Calculated properties

With BEEF-vdW, we obtain for Hg2 Ni1 O6 Te1 in R3̄ (remark: not the ground state) a largest local magnetic moment (spin contribution) of 1.589 μB. Calculations on Ge3 Ni1 Pt5 in Amm2 with r²SCAN+rVV10 yield a V/N of 14.7 Å^3/atom. Calculations on Co1 Cu4 Pt2(100) in Immm (4.0-Å-thick slab) with r²SCAN+rVV10 yield a N(E) within ~0.2 eV of E_F of 0.479 states/eV per atom, a degree of spin polarisation around E_F of -34.62 % and a largest local magnetic moment (spin contribution) of 2.199 μB. With HSE, we obtain for a sheet of SnZrO3 in R-3 (3 layers) a calculated electronic band gap of 3.05 eV. Calculations on the (100) surface of ScRuPtSn in I-4m2 (4.3 Å film) with r²SCAN+SOC yield a work function Φ of 3.68 eV. With MACE-MPA-0 (machine-learned potential), we obtain for a neutral S vacancy (site 3 of 5) in TiSn3S5Se3 in P1 (24-atom cell, from the pure elements) (remark: doubtful: it includes the strain energy of another functional's geometry) a ΔE_f of 1.25 eV. With MGGAC, we obtain for a nanosheet of WO₂Cl₂ (tungsten(VI) dichloride dioxide) in Cc (3-layer slab) an ionization potential (IP) of 8.70 eV. With vdW-DF-cx, we obtain for the (001) face of LuNbO₄ (lutetium niobate) in C2/m (13.5-Å-thick slab) an ionization potential (IP) of 7.03 eV. With PBEsol+DMFT, we obtain for Cr1 N3 Zr2(010) in Immm (9.0-Å-thick slab) a long-time d-shell moment in the paramagnet (maximum over sites) of 3.412 μB and a maximum instantaneous local moment of a d shell of 3.596 μB. With HSE, we obtain for B1 Mg1 Mn1 Y2 in P4/mmm (remark: doubtful: the average over energy may be far from the value at the Fermi level itself, and can even change the other way) a N(E) within ~0.4 eV of E_F of 0.307 states/eV per atom. With HSEsol, we obtain for Ba2 Bi2 Cd1(100) in Cmc2₁ (7.5-Å-thick slab) a calculated smallest valence-to-conduction band gap at the same k-point of 0.696 eV. With r²SCAN+D3(BJ)-ATM, we obtain for O3 Sr1 Tc1(100) in C2/m (12.2-Å-thick slab) an ionization potential (IP) of 3.61 eV. Calculations on tin replacing gallium in Co1 Ga1 Nb1 Rh1 in I4̄m2 (Sn doping level: 20%) with HISS yield a N(E) within ~0.4 eV of E_F of 0.322 states/eV per atom. Calculations on cadmium replacing bismuth (next to 3 Bi) in sulphotsumoite (Bi₃Te₂S) (1-in-18 replacement) with HSE06+D3(BJ) (remark: doubtful) yield a total magnetization of the cell of 0.000 μB and a largest local magnetic moment (spin contribution) of 0.000 μB. With r²SCAN0, we obtain for AlO (aluminium monoxide) in Immm a calculated electronic band gap of 3.59 eV. Calculations on Ca1 Sn1 Sr2 Te4 in P2/m with HSE yield a V/N of 35.2 Å^3/atom. With GGA-PBEsol, we obtain for a neutral missing palladium atom in Cr1 Pd1 Pt1 Rh1 in Pm (32-atom host supercell) a N(E) within ~0.4 eV of E_F of 1.013 states/eV per atom, a degree of spin polarisation around E_F of -0.37 %, a total magnetization of the cell of 0.130 μB and a largest local magnetic moment (spin contribution) of 1.663 μB. With PET-MAD-S 1.6+D3(BJ) (machine-learned potential), we obtain for ordered Cs₀.₅Na₂.₅Bi in P3m1 a C44 of 6.53 GPa, an isotropic Poisson ratio (VRH) of 0.209, a v_L (polycrystal) of 2.688 km s⁻¹, a S-wave velocity of the polycrystalline material of 1.630 km s⁻¹ and a Debye temperature from elastic wave velocities of 162.9 K. With r²SCAN, we obtain for a neutral tantalum antisite on the molybdenum site in Mo1 N4 Ta2 W1 in P3m1 (32-atom host supercell) a N(E) within ~0.4 eV of E_F of 0.270 states/eV per atom. With EAM (force field), we obtain for Fe1 Ni4 Pt4(110) in I4/mmm (11.1-Å-thick slab) an E_surf of 2.58 J/m2. Calculations on indium replacing gallium in Ca1 Ga1 Zn3 in I4mm (1-in-5 replacement) with r²SCAN yield a length of lattice vector a of 4.217 Å, a cell parameter along the c axis of 10.72 Å, an average distance from the dopant site to its 5 nearest neighbors of 2.685 Å and a relative change in mean atomic volume of 2.218 %. In experiments on undoped SnSe (orthorhombic (GeS-type, Pnma)), the band gap is 0.99 eV (single crystal, 20 K, x-polarised optical absorption). Calculations on aluminum replacing tin in orthorhombic tin monoselenide in Pnma (1-in-16 replacement) with rVV10 yield a calculated maximum bandgap in the neighbourhood of the Fermi energy of 0.476 eV and a calculated HOMO-LUMO gap of 0.000 eV. Calculations on a nanosheet of MoO₂Cl₂ (molybdenum(VI) dichloride dioxide) in Cc (1-layer-thick film) with r²SCAN yield an electron affinity of 5.89 eV. Calculations on a neutral Cr vacancy in CsCrTe2 in R3m (28-atom cell) with r²SCAN yield a total magnetization of the cell of 15 μB and a largest local magnetic moment (spin contribution) of 3.327 μB.